Q: What does evGW0 from r2SCAN give for rosiaite-type SrSb2O6?
A: The lowest direct quasiparticle bandgap at the evGW₀ level is 6.32 eV.

Q: What does r2SCAN give for Hf3ZrO in No. 2?
A: The magnetic moment per atom is 0.0 μB/atom.

Q: What does r2SCANh give for perovskite KTaO3?
A: The theoretical minimum direct energy gap is 4.07 eV, the theoretical band gap with SOC is 3.29 eV, the density is 7.06 g/cm3 and the energy relative to competing phases is -86 meV atom⁻¹.
In the lab, it shows a smallest direct gap of 4.35 eV (single crystal, spectroscopic ellipsometry), a band gap of 3.5 eV (perovskite) and a density of 7.022 g/cm³ (cubic perovskite, calculated from crystal structure).

Q: What does r2SCAN give for the (011) face of Zr3PdC in No. 63?
A: The surface energy σ is 1.8 J m-2.

Q: What does r2SCAN's bands fitted to HSE06's (with spin-orbit coupling) give for Sn2P2Se6 in No. 14?
A: The band gap used in the calculation (HSE06 with spin-orbit coupling) is 1.67 eV.

Q: What does r2SCAN+rVV10, for one domain at 0 K give for MgCd3S4 in P-43m?
A: The unsigned longitudinal piezoelectric modulus d in the c direction is 0.0 pC/N.

Task: estimate the r2SCAN+rVV10 result for ordered ErTe0.5Se0.5 in No. 160.
Answer: bulk modulus B 83 GPa

Task: estimate the Eliashberg theory (on r2SCAN's linear response, with PBEsol's spin-orbit correction) result for W3B2 in No. 127.
Answer: r2SCAN superconducting coherence length in the clean limit, including any spin-orbit correction 63 nm, electron–phonon coupling constant times mean square phonon energy (r2SCAN, including any spin–orbit correction) 676 meV² and electron-phonon-coupling-weighted log-average phonon energy 20.6 meV